Calculated properties

Formula  Space group  System  experiment  Theory  Remark  Result
tetragonal Ba3Y2O6  I4/mmm  -  -  QSGW with the vertex  -  Eg (QSGW with vertex corrections) 5.50 eV; lowest direct QP bandgap (QSGW incl. vertex correction) 5.50 eV
MgV64Si31C32  P-6m2  -  -  r2SCAN meta-GGA  -  net magnetic moment μ 0.0 μ_B/atom
(110) cubic Y2Ru2O7 surface  Fd-3m  -  -  RPBE  -  Ead of H using RPBE -1.29 eV; ΔE_CH3* (RPBE) 0.07 eV; RPBE ΔΔE_ads (H − CH3) -1.36 eV
(310) cubic La4Bi3 surface  I-43d  -  -  r2SCAN+rVV10  -  γ_surf 0.9 J/m²
tetragonal BaMn2V2O8  I41/acd  -  -  r2SCAN+U  -  net magnetic moment μ 0.0 μ_B/atom
triclinic Ba24AgMo7O48  P-1  -  -  r2SCAN meta-GGA  the magnetic order is undecided  net magnetic moment μ 0.0 μ_B/atom
rhombohedral Ti8BC3  R-3m  NM calculation  -  r2SCAN meta-GGA  -  formation energy per atom -0.6 eV atom⁻¹
CaPdIn5  P4/mmm  neutral In vacancy  -  GGA-PBEsol  -  change in net magnetic moment per vacancy 0.00 μ_B
(112) orthorhombic NbIrGe surface  Pnma  -  -  r2SCAN meta-GGA  -  γ_surf 1.9 J/m²
(11-23) rhombohedral Li4Pd3Ga surface  R-3m  -  -  r2SCAN meta-GGA  -  γ_surf 1.1 J/m²
(112) orthorhombic Fe5Ir surface  Cmmm  -  -  r2SCAN meta-GGA  -  γ_surf 2.7 J/m²
tetragonal CuHf7Zr8O32  I-42m  -  -  r2SCAN meta-GGA  -  theoretical VBM–CBM gap 1.0 eV
hexagonal SrPd3Zn2  P6/mmm  -  -  r2SCAN meta-GGA  -  modulus of elasticity in shear 49 GPa; modulus of elasticity 126 GPa
rankinite (Ca3Si2O7)  -  -  volume = 13.35 Å³/atom (diffraction)  r2SCAN+rVV10  -  cell volume per atom 13 Å3/atom
orthorhombic Y11Ir4Tl9  Cmmm  -  -  r2SCAN meta-GGA  -  volumetric mass density 10.02 g/cc; formation energy with respect to competing phases -12 meV atom⁻¹; cohesive energy 4.49 eV atom⁻¹; density of states at the Fermi level 0.51 per eV per atom
orthorhombic PdPS  Pbcn  -  density = 5.23 g/cm³ (single crystal, from lattice constants, X-ray diffraction)  r2SCAN+rVV10  -  volumetric mass density 5.18 g/cc; formation energy with respect to competing phases -60 meV atom⁻¹; cohesive energy 4.20 eV atom⁻¹
orthorhombic GaAsSe3  Cmc21  -  -  HSE06 hybrid DFT  -  theoretical minimum direct band gap 1.94 eV; theoretical energy gap including spin-orbit interaction 1.45 eV
orthorhombic Ta5Ru6Rh  Immm  -  -  r2SCAN meta-GGA  -  cell volume per atom 15 Å3/atom
MgInGaO4  P4122  -  -  HSE06 hybrid DFT  -  formation energy per atom -2.1 eV atom⁻¹
monoclinic Th3Sn2N2  C2/m  neutral point defect V_{N}, N-rich limit  -  r2SCAN+rVV10  -  energy of formation 4.2 eV
chalcopyrite MgGeAs2  -  put: Ga, on: Ge, density: 19, kelvin: 700, level: hse06-edges  -  py-sc-fermi, on r2SCAN's energies with HSE06's band edges  -  base-10 logarithm of the hole carrier concentration per cubic centimeter at 700 K 14.6; Fermi level position above the valence band edge at 700 K 0.66 eV
monoclinic AuSbTe  C2/m  -  -  r2SCAN+rVV10  -  formation energy per atom 0.1 eV atom⁻¹
(010) triclinic PbCuAsO4 surface  P-1  -  -  r2SCAN meta-GGA  -  γ_surf 0.3 J/m²
(01-11) trigonal Pd2CdIn2 surface  P-3m1  -  -  RPBE  on (01−11), S next to In, H to Pd  DFT-RPBE H2S dissociation barrier starting from the gas-phase molecule 0.36 eV; H2S dissociation TS energy (RPBE) 0.358 eV